{"compound": "rhombohedral Li8HfO6", "space_group": "R-3", "method": "r²SCAN", "calculated band-gap energy [eV]": 5.76}
{"compound": "Pb3BiSb5Te12", "system": "two-dimensional crystal", "method": "r²SCAN", "calculated band-gap energy [eV]": 1.06}
{"compound": "rhombohedral AgLiSb2F12", "space_group": "R-3m", "system": "at 5 GPa", "method": "HSE06@PBE", "calculated band-gap energy [eV]": 3.65}
{"compound": "rhombohedral Li2BiNbO6", "space_group": "R3", "method": "PBEsol", "calculated band-gap energy [eV]": 1.45}
{"compound": "Zr2MoRu3Si3", "space_group": "Amm2", "system": "-1% uniaxial strain along [100]", "method": "PBEsol", "calculated band-gap energy [eV]": 0.00}
{"compound": "tungsten disulfide (WS2)", "system": "two-dimensional crystal, +2% biaxial strain in its plane", "method": "HSE06@PBE", "calculated band-gap energy [eV]": 1.89}
{"compound": "monoclinic Ni3Cu3Sn2", "space_group": "Pm", "system": "-2% uniaxial strain along [100]", "method": "PBEsol", "calculated band-gap energy [eV]": 0.00}
{"compound": "tetragonal V5B2Si", "space_group": "I4/mcm", "system": "+1.2% uniaxial strain along [100]", "method": "r²SCAN", "calculated band-gap energy [eV]": 0.00}
{"compound": "Mo2SSe3", "system": "two-dimensional crystal, +1.5% uniaxial strain along a shortest lattice vector", "method": "HSE06@PBE", "calculated band-gap energy [eV]": 2.08}
{"compound": "vacancy-ordered double perovskite cesium tellurium iodide", "method": "MS2", "calculated band-gap energy [eV]": 1.51, "measured": "band gap 1.5 eV (powder, 300 K, UV-vis absorption)"}
{"compound": "orthorhombic CsTlBrF2", "space_group": "Imm2", "method": "r2SCAN+D3(BJ)", "calculated band-gap energy [eV]": 2.74}
{"compound": "ThCr2Si2-type SrCo2P2", "space_group": "I4/mmm", "method": "LDA", "calculated band-gap energy [eV]": 0.00}
{"compound": "rhombohedral Ba2BiTaO6", "space_group": "R-3", "system": "-3% biaxial strain in the (0001) plane", "method": "WC", "calculated band-gap energy [eV]": 2.42, "measured": "Ba2BiTaO6 (R-3): band gap 3.2 eV (film, 40 nm, optical absorption)"}
{"compound": "rhombohedral InAlO3", "space_group": "R32", "system": "-4.5% biaxial strain in the (0001) plane, other dimensions held", "method": "HSE06@PBE", "calculated band-gap energy [eV]": 5.05}
{"compound": "L12 triiron aluminide", "space_group": "Pm-3m", "system": "no spin", "method": "LDA", "calculated band-gap energy [eV]": 0.00, "measured": "Fe3Al (Fm-3m): band gap 0 eV (metallic, no gap)"}
{"compound": "tetragonal yttrium tantalate (YTaO4)", "space_group": "I-4m2", "method": "PBE0", "calculated band-gap energy [eV]": 4.83, "measured": "YTaO4 (phase not stated): optical gap 5.1 eV (absorbance spectrum)"}
{"compound": "tetragonal hafnia (HfO2)", "space_group": "I4_1/amd", "system": "on the lattice of TiO2", "method": "HSE06", "calculated band-gap energy [eV]": 6.19, "measured": "HfO2 (phase not stated): band gap 6.0 eV (gate oxide)"}
{"compound": "cubic zinc sulphate (ZnSO4)", "space_group": "F-43m", "method": "r²SCAN", "calculated band-gap energy [eV]": 4.92}
{"compound": "Ga2AlBN4", "space_group": "Pm", "method": "PBE", "calculated band-gap energy [eV]": 2.60}
{"compound": "tetragonal Al4P2AsSb", "space_group": "P-42m", "system": "-3.6% uniaxial strain along [110]", "method": "revPBE", "calculated band-gap energy [eV]": 0.32}
{"compound": "cubic TaZn2", "space_group": "Fd-3m", "system": "on the lattice of MgZn2", "method": "r²SCAN", "calculated band-gap energy [eV]": 0.00}
{"compound": "orthorhombic copper gallium oxide (CuGaO2)", "space_group": "Cmc2_1", "system": "at 2.5 GPa", "method": "PBE", "calculated band-gap energy [eV]": 0.00, "measured": "CuGaO2 (Pna21): optical gap 1.47 eV (at an unstated temperature, by diffuse reflectance, on a powder)"}
{"compound": "YNbO4", "space_group": "P2/c", "method": "optB86b-vdW", "calculated band-gap energy [eV]": 3.41, "measured": "YNbO4 (C2/c): band gap 4.1 eV"}
{"compound": "cubic lithium arsenide (Li3As)", "space_group": "Fm-3m", "method": "optB88-vdW", "calculated band-gap energy [eV]": 1.31}